Simulation summary

[LDA] Ir3Rh (space group Pm-3m) (remark: without LO-TO splitting): highest phonon wavenumber at q = 0 (without LO–TO splitting) = 220 cm⁻¹
[PBEsol] Au2LaP2Sr (space group P-3m1, No. 164) (remark: without LO-TO splitting): highest phonon wavenumber at q = 0 (without LO–TO splitting) = 261 cm⁻¹
[HSE06] Ca5SrTe6 (space group C2/m, No. 12): unit-cell edge length a = 7.880 Å, lattice parameter b = 13.65 Å, c-axis length = 7.879 Å, mass per unit volume = 4.381 g/cm3, average nearest-neighbor distance = 3.179 Å, conventional-cell β = 109.5 deg
[optPBE-vdW] carbon ditelluride (space group R-3c, No. 167): mean atomic volume = 37.2 A^3/atom
[PBEsol] silver hexafluorotitanate (space group P-31m, No. 162): average electron effective mass = 0.71 mₑ
[PET-MAD-S 1.6 (machine-learned potential)] In3Al2NAs4 (space group R3m): c44 = 28.37 GPa, Poisson's ratio (Voigt–Reuss–Hill average) = 0.296, Vickers hardness (empirical model) = 4.906 GPa, polycrystalline longitudinal sound velocity = 4.710 km s⁻¹, transverse acoustic velocity vT in polycrystalline form = 2.534 km s⁻¹, θD^el = 294.6 K
[HSE06] Ba5In (space group P4/mmm), -2.4% biaxial strain in the (100) plane: N(E) within ~0.2 eV of EF = 1.207 states/eV per atom, E_strain = 5.476 meV/atom, direction-averaged in-plane stress σip (positive for tension) = -0.598 GPa
[PET-OMAD-S+D3(BJ) (machine-learned potential)] C8PbSi7 (space group P-4m2, No. 115): shear modulus (VRH average) = 156.3 GPa, Hill Young's modulus EH = 372.5 GPa, c11 = 445.1 GPa, c12 = 29.98 GPa, c13 = 130.2 GPa, c33 = 341.1 GPa
[HSE06] CoGaIr2 (space group P4/mmm, No. 123) (remark: not the ground state): magnetization M = 0.83 μ_B/atom
[vdW-DF] HfZrS2Te2 (space group P-3m1) (remark: without LO-TO splitting): highest phonon wavenumber at q = 0 (without LO–TO splitting) = 294 cm⁻¹
[SCAN+rVV10] D019 Fe3Sn, +1.2% biaxial strain in the (0001) plane: mean atomic volume = 14.1 A^3/atom; vs experiment: unstrained Fe3Sn (P63/mmc): volume = 13.98 Å³/atom (diffraction)
[SevenNet-l3i5 (machine-learned potential)] Mo5Nb4Ta2W (space group Cm, No. 8): formation energy = -0.10 eV per atom
[HSE06] C2InPTi4 (space group P-6m2, No. 187): N(E) within ~0.2 eV of EF = 0.373 states/eV per atom
[LDA] Hg3Pb2Se5 (space group R3m, No. 160): mean atomic volume = 31.1 A^3/atom
[PET-MAD-S 1.6 (machine-learned potential)] Al2Ga2La (space group I4/mmm, No. 139): formation energy = -0.57 eV per atom
[PET-OMat-S (machine-learned potential)] HfNiPtZn (space group F-43m, No. 216), +1% biaxial strain in the (111) plane: lowest ω_opt(Γ) (< 0 if imaginary) = 87.60 cm⁻¹
[BLYP] Ba2FN (space group R-3m, No. 166): mean atomic volume = 24.4 A^3/atom
[HSE06] Ba4ClHN2 (space group R-3m, No. 166): calculated minimum vertical band gap = 2.048 eV, hole eff. mass (directional harmonic avg.) = 1.535 mₑ, shear modulus (VRH average) = 19.95 GPa, Hill Young's modulus EH = 51.06 GPa, c11 = 69.41 GPa, c12 = 28.39 GPa
[MACE-MPA-0 (machine-learned potential)] As2BaNbNi (space group I-4m2, No. 119): bulk modulus B0 = 82 GPa
[DD-RSH-CAM] AgNaSe (space group Cmme, No. 67), on the lattice of NaAgS: calculated bandgap = 3.53 eV
[PBEsol] Al6Fe4IrRu (space group I4/mmm, No. 139): mass per unit volume = 7.733 g/cm3, average nearest-neighbor distance = 2.494 Å, unit-cell edge length a = 4.117 Å, c-axis length = 17.20 Å, average distance from Ir to its 14 nearest neighbors = 2.712 Å, average distance from Ru to its 14 nearest neighbors = 2.712 Å
[SevenNet-l3i5 (machine-learned potential)] CdHf2Mg2O8Zn (space group Imm2, No. 44), on the lattice of Mg2ZnCdPt2O8 (remark: without LO-TO splitting): highest phonon wavenumber at q = 0 (without LO–TO splitting) = 690 cm⁻¹
[MACE-MPA-0 (machine-learned potential)] As2CdLi2Mg (space group P-4m2, No. 115): shear modulus (VRH average) = 28.93 GPa, Hill Young's modulus EH = 73.57 GPa, c11 = 94.62 GPa, c12 = 31.24 GPa, c13 = 35.71 GPa, c33 = 88.22 GPa
[r²SCAN] full-Heusler HfNi2Sn: intrinsic resistivity at 300 K = 37.6 μΩ·cm